First-principles data

According to DFT-r2SCAN, MnLaN2 (space group Pmmn, No. 59) has an enthalpy of formation of -1.15 eV/atom.

According to DFT-r2SCAN, Zr15PoO32 (space group P1) has an enthalpy of formation of -3.57 eV/atom.

At the r2SCAN+rVV10 level, ThCaBr6 (space group Pmma, No. 51) shows an enthalpy of formation of -2.06 eV/atom.

According to DFT-r2SCAN, Mn2Rh (space group I4/mmm) has an enthalpy of formation of -0.40 eV/atom.

According to DFT-r2SCAN, Hf5C4O (space group C2/m) has an enthalpy of formation of -1.49 eV/atom.

According to DFT-r2SCAN, ErZnAsSe (space group P4/nmm) has an enthalpy of formation of -1.18 eV/atom.

At the r2SCAN+rVV10 level, CaMgNi3B (space group P6/mmm) shows an enthalpy of formation of -0.30 eV/atom.

According to DFT-r2SCAN, GaLi4Ge (space group P6/mmm, No. 191) has an enthalpy of formation of -0.33 eV/atom.

According to DFT-r2SCAN, AuRbSeS2 (space group C2/c, No. 15) has an enthalpy of formation of -0.55 eV/atom.

At the r2SCAN+rVV10 level, ferroelectric NbLiO3 shows an enthalpy of formation of -2.83 eV/atom. Experiment gives it a formation enthalpy of -1342 kJ/mol (rhombohedral, powder, 298 K, oxide melt solution calorimetry with thermochemical cycle).

According to r2SCAN+rVV10, Sn2Ni2ZrSc (space group R3m, No. 160) has an enthalpy of formation of -0.71 eV/atom.

According to DFT-r2SCAN, TaInO4 (space group Cmcm, No. 63) has an enthalpy of formation of -2.45 eV/atom.

According to DFT-r2SCAN, SbSiTe3 (space group R-3) has an enthalpy of formation of -0.15 eV/atom.

According to DFT-r2SCAN, ThY4N5 (space group C2/m, No. 12) has an enthalpy of formation of -1.92 eV/atom.

According to DFT-r2SCAN, IrAl2O6 (space group P42/mnm, No. 136) has an enthalpy of formation of -2.15 eV/atom.

According to DFT-r2SCAN, NbScSi (space group Pnma, No. 62) has an enthalpy of formation of -0.64 eV/atom.

At the r2SCAN+U level, MgNiGa2Cr2O8 (space group C2) shows an enthalpy of formation of -2.29 eV/atom.

According to r2SCAN+D4, Td-WTe2 (spin polarisation off) has an enthalpy of formation of -0.12 eV/atom. In the lab, WTe2 (Pmn21) shows a formation enthalpy of -38 kJ/mol (single crystal, 298.15 K, fluorine combustion calorimetry).

According to r2SCAN+rVV10, TiZrTe3 (space group P21/m, No. 11) has an enthalpy of formation of -0.97 eV/atom.

According to DFT-r2SCAN, ZnHgMg2S4 (space group I-4, No. 82) has an enthalpy of formation of -1.12 eV/atom.

At the DFT-r2SCAN level, Ta5ZrC6 (space group C2/m, No. 12) shows an enthalpy of formation of -0.76 eV/atom.

According to MS2, BeZnGe2N4 (space group I-4, No. 82) has an enthalpy of formation of -0.45 eV/atom.

According to DFT-r2SCAN, PdSr2 (space group Pnma, No. 62) has an enthalpy of formation of -0.41 eV/atom.

According to r2SCAN+rVV10, BiAg3Se3 (space group R3c, No. 161) has an enthalpy of formation of -0.19 eV/atom.

According to DFT-r2SCAN, Mg2In2Te5 (space group P-3m1) has an enthalpy of formation of -0.70 eV/atom.

At the DFT-r2SCAN level, Cu2InBSe4 (space group C2) (no spin) shows an enthalpy of formation of -0.35 eV/atom.

According to DFT-r2SCAN, NaAs (space group P212121) has an enthalpy of formation of -0.52 eV/atom. In experiments on it, the formation enthalpy is -96.2 kJ/mol (single crystal, 298.15 K).

At the DFT-r2SCAN level, Zr6As2O (space group C2/m, No. 12) shows an enthalpy of formation of -1.33 eV/atom.

According to DFT-r2SCAN, Co3Ni (space group P63/mmc) has an enthalpy of formation of -0.02 eV/atom.

At the DFT-r2SCAN level, AlCo4Fe (space group C2/m, No. 12) shows an enthalpy of formation of -0.20 eV/atom.

According to r2SCANh, Nb2Ti2SrO6 (space group P4/mmm, No. 123) has an enthalpy of formation of -2.88 eV/atom.

At the DFT-r2SCAN level, Au2Cu3 (space group P4/m, No. 83) shows an enthalpy of formation of -0.04 eV/atom.